Calculated properties

1. ordered Cd0.5Hg0.5Se (P3m1), uniaxial strain ε = -2.4% along [1-100]: DFT (PBE) lattice constant a 4.348 Å, c 7.235 Å, theoretical density 6.487 g/cm3, mean nearest-neighbour (NN) spacing 2.686 Å, shortest center-to-vertex distance in the Hg coordination polyhedron 2.695 Å, maximum distance from Hg to its first-shell neighbors 2.712 Å
2. LiAlNb2O6 (Pmm2), at 4 GPa: r2SCAN meta-GGA lattice constant a 2.947 Å, length of lattice vector b 9.517 Å, c 3.973 Å, theoretical density 4.704 g/cm3, mean nearest-neighbour (NN) spacing 1.846 Å, shortest center-to-vertex distance in the Li coordination polyhedron 2.163 Å
3. Sr2CuB2O6 (R-3m), at 12 GPa: DFT (PBE) lattice constant a 5.117 Å, c 15.36 Å, theoretical density 5.099 g/cm3, mean nearest-neighbour (NN) spacing 1.657 Å, ⟨dNN⟩ (Sr site, 16-fold coordination) 2.833 Å
4. Y2Se3 (Pnma), +1% biaxial strain in the (001) plane: rev-vdW-DF2 lattice constant a 11.21 Å, length of lattice vector b 4.045 Å, c 10.78 Å, theoretical density 5.632 g/cm3, mean nearest-neighbour (NN) spacing 2.904 Å, shortest center-to-vertex distance in the Y coordination polyhedron 2.879 Å [expt.: unstrained Y2Se3 (Fddd): density = 5.13 g/cm³]
5. Ag5CoO4 (Pmn2_1): PBE+U lattice constant a 9.491 Å, length of lattice vector b 5.707 Å, c 5.764 Å
6. W2SeO9 (P4/mmm): DFT (PBE) lattice constant a 3.809 Å, c 11.32 Å, theoretical density 5.971 g/cm3, mean nearest-neighbour (NN) spacing 1.890 Å, shortest center-to-vertex distance in the W coordination polyhedron 1.898 Å, maximum distance from W to its first-shell neighbors 1.919 Å
7. NiAl5 (C2/m): DFT (PBE) lattice constant a 14.12 Å, length of lattice vector b 2.850 Å, c 4.733 Å, theoretical density 3.577 g/cm3, mean nearest-neighbour (NN) spacing 2.665 Å, β (conventional cell) 109.3 degrees
8. Hf3Zr3N4 (C2/m), +3% uniaxial strain along [001]: DFT (PBE) lattice constant a 15.64 Å, length of lattice vector b 3.230 Å, c 5.790 Å, theoretical density 9.895 g/cm3, mean nearest-neighbour (NN) spacing 2.280 Å, shortest center-to-vertex distance in the Zr coordination polyhedron 2.274 Å
9. YAgGe (P-62m), uniaxial strain ε = -3% along [11-20]: r2SCAN meta-GGA lattice constant a 7.119 Å, c 4.249 Å, theoretical density 7.333 g/cm3, mean nearest-neighbour (NN) spacing 2.767 Å, shortest center-to-vertex distance in the Ge coordination polyhedron 2.665 Å, maximum distance from Ge to its first-shell neighbors 3.019 Å
10. Na3LiZn2S4 (Imm2): r2SCAN meta-GGA lattice constant a 3.898 Å, length of lattice vector b 8.513 Å, c 11.84 Å, theoretical density 2.832 g/cm3, mean nearest-neighbour (NN) spacing 2.472 Å, shortest center-to-vertex distance in the Li coordination polyhedron 2.310 Å
11. SnBiSbTe4 (I-4m2): r2SCAN meta-GGA lattice constant a 6.245 Å, c 12.50 Å, theoretical density 6.538 g/cm3, mean nearest-neighbour (NN) spacing 3.106 Å
12. orthorhombic WP2, biaxial ε∥ = +0.5%, (100) plane: DFT (PBE) lattice constant a 3.179 Å, length of lattice vector b 11.27 Å, c 5.028 Å, theoretical density 9.066 g/cm3, mean nearest-neighbour (NN) spacing 2.283 Å, shortest center-to-vertex distance in the P coordination polyhedron 2.176 Å [expt.: WP2 (Cmc21): a = 3.168, b = 11.165, c = 4.975 Å (295 K, X-ray diffraction, on the paper's own axes); unstrained WP2 (MoP2 type, Cmc21): density = 9.17 g/cm³]
13. Mn3Ag2Cu5 (P4/mmm): DFT (PBEsol) lattice constant a 2.816 Å, c 16.57 Å, theoretical density 8.826 g/cm3, mean nearest-neighbour (NN) spacing 2.572 Å, shortest center-to-vertex distance in the Mn coordination polyhedron 2.528 Å, maximum distance from Mn to its first-shell neighbors 3.143 Å
14. ordered In0.2Ga0.8As (R3m): DFT (PBEsol) lattice constant a 4.061 Å, c 49.87 Å, theoretical density 5.373 g/cm3, mean nearest-neighbour (NN) spacing 2.464 Å, shortest center-to-vertex distance in the In coordination polyhedron 2.561 Å, maximum distance from In to its first-shell neighbors 2.626 Å
15. MgMnSe2 (Cm), biaxial ε∥ = +1%, (001) plane: DFT (PBE) lattice constant a 15.65 Å, length of lattice vector b 4.276 Å, c 9.872 Å, theoretical density 3.706 g/cm3, mean nearest-neighbour (NN) spacing 2.568 Å, shortest center-to-vertex distance in the Se coordination polyhedron 2.545 Å
16. wurtzite ZnSe (P6_3mc): DFT (PBEsol) lattice constant a 3.974 Å, c 6.530 Å, theoretical density 5.368 g/cm3, mean nearest-neighbour (NN) spacing 2.438 Å, shortest center-to-vertex distance in the Zn coordination polyhedron 2.438 Å, maximum distance from Zn to its first-shell neighbors 2.442 Å [expt.: a = 3.98, c = 6.53 Å (wurtzite), density = 5.26 g/cm³ (wurtzite, 300 K)]